Computed values

MACE-MPA-0 (machine-learned potential) gives orthorhombic MnFeIrSn [#47] a softest optical mode frequency at q = 0 (negative if unstable) of 91.92 cm^-1.
DFT-PBEsol predicts that monoclinic Ba₂Hf₃S₈ [#12] has a K0 of 53 GPa.
SCAN gives rhombohedral ScPt₂Zn₂Ga₂ [#166] (remark: doubtful: it includes the strain energy of another functional's geometry) a ΔEf of -0.86 eV per atom.
MACE-MPA-0 (machine-learned potential) gives rhombohedral Sc₄PdNi₂Cu [#166] a C44 of 43.03 GPa, a Poisson's ratio (Hill) of 0.316, an aggregate compressional wave velocity VP of 5.162 km/s, a transverse elastic wave velocity in the polycrystal of 2.678 km/s and a ΘD (elastic) of 347.8 K.
WC predicts that orthorhombic La₂PtCu [#38] has an electronic DOS in a window of about ±0.2 eV centered on the Fermi energy of 0.961 states/eV per atom and a mean Fermi speed of 3.680 10⁵ m/s.
DFT-PBEsol gives GaSb (ε_biax = -1% in the (001) plane) a κl,avg (300 K) of 31.53 W/m-K, a κL perpendicular to c at 300 K of 31.18 W/m-K, a lattice thermal conductivity in the c direction at 300 K of 32.22 W/m-K and an isotropic average of the lattice thermal conductivity tensor at 300 K in the absence of isotopic disorder of 32.41 W/m-K. When unstrained GaSb (F-43m) is measured, the thermal conductivity is 40 W/(m K) (300 K) and the thermal conductivity is 32 W/(m K).
PET-OMat-S (machine-learned potential) predicts that tetragonal MgPt₂Ga [#123] has a shear modulus (VRH average) of 58.92 GPa, a VRH Young's modulus of 156.0 GPa, a C11 of 212.2 GPa, a C12 of 118.4 GPa, a C13 of 115.2 GPa and a C33 of 206.2 GPa.
LAK predicts that Ba4B2O6BrCl [P3m1] (remark: doubtful: it includes the strain energy of another functional's geometry) has a mixing energy relative to Ba₂BO₃Br and Ba₂BO₃Cl in the P-3m1 structure of 2.206 meV per atom.